Calculated properties

Compound	Space group	Case	Functional	Remark	Result	experiment
InMnGaBr6	P312	-	DFT-LDA	-	bulk modulus 24 GPa	-
BaCa4Te3Se2	Cm	biaxially strained by +2.4% in the (010) plane, cell otherwise fixed	r²SCAN	-	theoretical band gap 2.00 eV	-
Hf2PtNiSi4	Pm	-1.5% (001) biaxial strain	r²SCAN	-	longest distance from Hf to its first shell of neighbours 3.682 Å; strain normal to the (001) plane 1.969 %	-
In5GaAl2N4Sb4	Pm	-	DFT-LDA	-	density of states within about 0.4 eV of the Fermi level 0.244 states/eV per atom	-
CSi7	R-3m	-	r²SCAN	-	density of states within about 0.4 eV of the Fermi level 0.084 states/eV per atom	-
rhombohedral LaGaO3	R-3c	-	GGA-PBEsol	-	mean electronic relative permittivity 5.052; long-wavelength refractive index (mean over directions) 2.248; birefringence (extraordinary less ordinary index) -0.061	-
B2 IrAl	Pm-3m	-	r²SCAN	-	density of states within about 0.2 eV of the Fermi level 0.256 states/eV per atom	-
Ti6ZnSn	P4/mmm	-0.75% (001) biaxial strain	r²SCAN	-	lattice constant a 5.736 Å; lattice constant c 4.097 Å; density 5.806 g/cm³; mean distance to the nearest neighbour 2.829 Å; shortest distance from Ti to its first shell of neighbours 2.796 Å; longest distance from Ti to its first shell of neighbours 2.940 Å	-
CaTcF6	R-3	-1% (0001) biaxial strain	GGA-PBEsol	-	volume 17.9 Å³ per atom	-
K2SeCl4I2	I4/mmm	-	DFT-LDA	without LO-TO splitting	top optical phonon 293 cm⁻¹	-
GdAuGe	P6_3/mmc	-	r²SCAN	-	theoretical band gap 0.00 eV	-
CaCd2S3	C2/m	-	PET-OMat-S (machine-learned potential)	-	shear modulus (Hill average) 29.44 GPa; Young's modulus (Hill average) 76.46 GPa; Poisson's ratio (Hill average) 0.298; longitudinal speed of sound in a polycrystal 4.717 km/s; transverse speed of sound in a polycrystal 2.529 km/s; elastic Debye temperature 301.4 K	-
Ga2Te5	Cmc2_1	-	HSE	-	theoretical smallest direct gap 1.345 eV	Ga2Te5 (I4/m): smallest direct gap 1.36 eV (film, optical absorption corrected for scattering)
NbTiMoO6	P3m1	-	rVV10	doubtful	net moment 0.07 μB per atom	-
Pb2YNbO6	C2/m	-	GGA-PBEsol	-	hole mass (harmonic mean over directions) 0.761 m_e; median energy of the optical transitions 5.598 eV	-
Ti5Co2	C2/c	-	GGA-PBEsol	-	volume 14.8 Å³ per atom	-